Within hybrid DFT (HSE06), a 2D sheet of BiInSe$_{3}$ (biaxially strained in plane by +0.75%) is found to have a theoretical smallest direct gap of 2.090 eV. MgO$_{4}$Zn$_{3}$ (P3m1) (+1% (0001) biaxial strain) was studied in DFT (r2SCAN), where its theoretical smallest direct gap equals 1.667 eV. Experiment gives Mg0.25Zn0.75O (alloy, wurtzite, P63mc) a band gap of 3.8 eV (film, 300 K, optical absorption). Within PBE0@PBE, hexagonal O$_{3}$W (P6/mmm) is found to have a theoretical smallest direct gap of 3.515 eV. As measured, O3W (P21/c) has a smallest direct gap of 3.5 eV (direct optical gap, photoelectrochemical). Within B3PW91, PbSSeSn (Pm) (-2.25% [010] uniaxial strain, lateral dimensions fixed) is found to have a theoretical smallest direct gap of 1.727 eV. AgNO$_{2}$ (Imm2) (-1.2% strain applied along the [100] axis) was studied in HSE06@PBE, where its theoretical smallest direct gap equals 3.245 eV. Within HSEsol, NaPSn (P6$_{3}$mc) is found to have a theoretical smallest direct gap of 1.882 eV. As$_{2}$GeK$_{2}$ (Ibam) was studied in GLLB-SC, where its theoretical smallest direct gap equals 2.054 eV. Within HSE03, InGa3N4 (P3m1) is found to have a theoretical smallest direct gap of 1.176 eV. Measurements on In0.25Ga0.75N (alloy, wurtzite, P63mc) find a band gap of 2.71 eV (film, spectroscopic ellipsometry). CdIn$_{4}$MgTe$_{8}$ (F-43m) was studied in DFT (r2SCAN), where its theoretical smallest direct gap equals 0.538 eV. GeO$_{8}$Sn$_{3}$ (Pmmm) (-1.5% biaxial strain in (001), no Poisson relaxation) was studied in HSE06@PBE, where its theoretical smallest direct gap equals 2.948 eV. demicheleite-(Cl) (BiClS) (Pnma) (+1.5% strain applied along the [001] axis) was studied in optB88-vdW, where its theoretical smallest direct gap equals 1.855 eV. Experiment gives unstrained BiClS (SbSI type, Pnma) a band gap of 1.89 eV. Within WC, SrSnHf2O6 (P4/mmm) is found to have a theoretical smallest direct gap of 2.975 eV. Within PBE0@PBE, MgO$_{3}$Zn$_{2}$ (P3m1) (+2.25% (0001) biaxial strain) is found to have a theoretical smallest direct gap of 3.596 eV. Measurements on MgO3Zn2 (alloy, P63mc) find a band gap of 3.99 eV (film, optical transmission). Within PBE0@PBE, Al$_{3}$GaO$_{6}$ (R-3) (-1% (0001) biaxial strain) is found to have a theoretical smallest direct gap of 7.268 eV. Measurements on Al3GaO6 (alloy, R-3c) find a band gap of 7.88 eV (film, XPS energy-loss onset). NiPS$_{3}$ (C2/m) (+1% biaxial strain in (001), no Poisson relaxation) was studied in DFT (r2SCAN), where its theoretical smallest direct gap equals 1.661 eV. Experiment gives unstrained NiPS3 (C2/m) a band gap of 1.6 eV. AlLa$_{2}$LuO$_{6}$ (C2/m) (-2.4% strain applied along the [010] axis) was studied in PBE0@PBE, where its theoretical smallest direct gap equals 6.879 eV.